r²SCAN+D3(BJ) predicts that monoclinic LaSc2F3At6 (Cm) has a calculated band-gap energy of 1.62 eV.
vdW-DF3-opt2 gives monoclinic ZrTiSe4 (P2/m) a ΔEf of -1.24 eV/atom.
r2SCAN gives BaTiO3 (R-3) (remark: without LO-TO splitting) a highest optical phonon frequency at Γ of 692 cm⁻¹. Measurements on BaTiO3 (P4mm) find a highest zone-centre phonon of 515 cm⁻¹ (single crystal, Raman).
PET-OMat-S (machine-learned potential) gives cubic Li3TaTe4 (P-43m) an atomic volume of 37.0 Å3/atom.
PBEsol predicts that hexagonal TiSi2C3 (P63mc) has a static dielectric constant of 16.9.
HSE06 predicts that cubic Be5Cu (F-43m) (with the lattice vectors of Be5Pd) has a N(E) within ~0.2 eV of EF of 0.128 states/eV per atom.
PBEsol predicts that Cs2KRbCa4Sb4 (I4mm) has a calculated Eg^dir of 1.528 eV.
r2SCAN gives BaMg2P2 (I4/mmm) a ΔEf of -1.10 eV/atom.
PBEsol predicts that orthorhombic Sr2Au4ZnGaIn2 (C222) has a min. optical phonon freq. at Γ (imag. as negative) of 33.19 cm⁻¹.
HSE06 predicts that hexagonal Y3CuZrS7 (P63mc) has a min. optical phonon freq. at Γ (imag. as negative) of 12.69 cm⁻¹.
WC gives tetragonal Fr2RbH3 (I4/mmm) a directional harmonic mean hole mass ⟨1/mh*⟩⁻¹ of 0.625 m_0.
PBEsol gives rhombohedral InAl3AsP3 (R3m) a ΔEf of -0.43 eV/atom.
HSE06 gives tetragonal Ti2IrNiCu2Al2 (P-4m2) (remark: doubtful: it includes the strain energy of another functional's geometry) a ΔEf of -0.62 eV/atom.
r2SCAN gives tetragonal Ti4AuAg (P4/mmm) a min. optical phonon freq. at Γ (imag. as negative) of 72.19 cm⁻¹.
PBEsol predicts that orthorhombic Ta2GeSi3 (Amm2) has a longitudinal wave velocity of the polycrystalline aggregate of 6.226 km/s, a vt (polycrystal) of 3.848 km/s and an elastic Debye temperature θD of 515.0 K.
HSE06+D3(BJ) gives ZrHf2S3Se3 (P3m1) a CBM effective mass of 0.55 m_0.
PBEsol gives Sc2ZrSe4 (Cmmm) (remark: without LO-TO splitting) a highest optical phonon frequency at Γ of 271 cm⁻¹.
WC predicts that cubic magnesium peroxide (+3% axial strain along [001] at fixed cross-section) has a strain energy Es of 6.167 meV/atom and a uniaxial stress (tension positive) of 6.511 GPa.
r2SCAN gives orthorhombic CsHg2InSe4 (I222) (remark: without LO-TO splitting) a highest optical phonon frequency at Γ of 242 cm⁻¹.
PET-OMAD-S (machine-learned potential) predicts that rhombohedral CsRbS (R-3m) has an elastic constant C44 of 7.80 GPa, a Hill-averaged Poisson ratio of 0.333, a longitudinal wave velocity of the polycrystalline aggregate of 2.620 km/s, a vt (polycrystal) of 1.312 km/s and an elastic Debye temperature θD of 127.9 K.
LDA predicts that tetragonal HfPd6Cd (P4/mmm) has a N(E) within ~0.2 eV of EF of 0.690 states/eV per atom.
r2SCAN predicts that monoclinic K2AuCuS2 (C2/m) has a min. optical phonon freq. at Γ (imag. as negative) of 40.02 cm⁻¹, a one-third of the trace of the high-frequency dielectric tensor of 4.536 and an orientationally averaged refractive index in the long-wavelength limit of 2.130.
HISS+SOC predicts that orthorhombic In2Te (Cmcm) ((100) biaxial strain, ε = +2%) has a calculated band-gap energy of 0.00 eV.
LDA predicts that orthorhombic Rb3AgF4 (Immm) has a CBM effective mass of 0.61 m_0.